Calculated properties

AlIn2N6Sc2Y (Cm) by PET-OMat-S (machine-learned potential) (remark: without LO-TO splitting) → ω_max(Γ) 659 cm-1
BiNbO6Sn2 (P4/mmm) by r2SCAN → N(E) within ~0.2 eV of EF 0.245 states/eV per atom
In6Sn (C2/m), -0.75% biaxial strain in the (001) plane by PBEsol → mean in-plane stress σ∥ (positive = tensile) -0.708 GPa
PbSi (I-4m2) by PBE → ρ 7.966 g/cm^3, average nearest-neighbor distance ⟨dNN⟩ 2.902 Å, a 5.588 Å, length of lattice vector c 3.142 Å, mean Si-site bond distance (CN = 6) 2.982 Å
C3GeSi4 (Amm2), +1.6% uniaxial strain along [010] by SevenNet-0 (machine-learned potential) → strain energy Es 1.742 meV per atom, uniaxial normal stress (compression negative) 2.717 GPa
AlB2Fe2 MAB phase by PBE → N(E) within ~0.2 eV of EF 0.391 states/eV per atom, electron spin polarization in an energy window around EF -5.64 %, largest local spin magnetic moment μ_spin 1.356 μB; vs measured: ordered moment = 1.19 μB (powder, for Fe, 2 K, saturation magnetization per Fe atom)
GeSi3 (Cm), +1% uniaxial strain along [100] by Tersoff (force field) → atomic volume 20.8 Å³ per atom
AlBiFe2O6 (R3), +0.75% uniaxial strain along [0001] by MACE-MPA-0 (machine-learned potential) → strain energy Es 0.352 meV per atom, uniaxial normal stress (compression negative) 1.286 GPa
PbSe5Zn4 (I4/mmm), at 3 GPa by optB88-vdW → atomic volume 21.2 Å³ per atom
cubic O3PbZr (Pm-3m) by LDA → ΔEf -2.73 eV per atom
Ge3SiTi2 (Cm) by PBE → ΔEf -0.14 eV per atom
Ag5CuSn2 (Pm) by PBE → N(E) within ~0.2 eV of EF 0.261 states/eV per atom
CoSi (Fm-3m) by r2SCAN (remark: doubtful: it includes the strain energy of another functional's geometry) → energy difference ΔE with respect to the P213 phase 771.2 meV per atom
LaLu2O6Y (Pm), +2% uniaxial strain along [100] by r2SCAN → atomic volume 14.1 Å³ per atom
AlMo6Pt (Pm-3), +1.6% biaxial strain in the (110) plane by PBEsol → atomic volume 15.4 Å³ per atom
wurtzite AlSb (P6_3mc), -0.75% biaxial strain in the (10-10) plane by PBEsol (remark: doubtful) → mean high-frequency relative permittivity 11.64; vs measured: unstrained AlSb (cubic, F-43m): electronic permittivity = 9.88
Sn (P4/nmm) by PBEsol (remark: doubtful: this method may have relaxed the cell to another structure than the given one) → a 3.970 Å, length of lattice vector c 3.327 Å, ρ 7.516 g/cm^3, average nearest-neighbor distance ⟨dNN⟩ 3.258 Å, minimum first-shell distance around Sn 3.258 Å, maximum distance from Sn to its first-shell neighbors 3.269 Å; vs measured: Sn (phase not stated): density = 7.3 g/cm³ (293 K, higher of two allotrope values)
InN3SiZn (Cc), +2.4% biaxial strain in the (001) plane, other dimensions held by PBEsol → directionally averaged hole effective mass (harmonic mean) 0.815 m_0, strain energy Es 16.65 meV per atom, mean in-plane stress σ∥ (positive = tensile) 9.103 GPa
O2Zr (Pca2_1), -3.6% biaxial strain in the (100) plane by PBE → calculated lowest direct bandgap 3.703 eV; vs measured: unstrained O2Zr (monoclinic, P21/c): smallest direct gap = 5.3 eV (electron energy loss spectroscopy)
tetragonal scheelite BiO4V by WC → average electron effective mass 1.09 m_0
Mo5N8W3 (P-6m2), at 10 GPa by PBEsol → atomic volume 9.7 Å³ per atom
FeO2Zn (C2/m), on the lattice of FeNiO2 by revPBE (remark: doubtful) → N(E) within ~0.4 eV of EF 0.550 states/eV per atom
BiKO6Ti2 (Fm-3m), at 4 GPa by SevenNet-0 (machine-learned potential) → atomic volume 11.8 Å³ per atom
FeO6ScTi2 (R3) by MACE-MPA-0 (machine-learned potential) → K0 162 GPa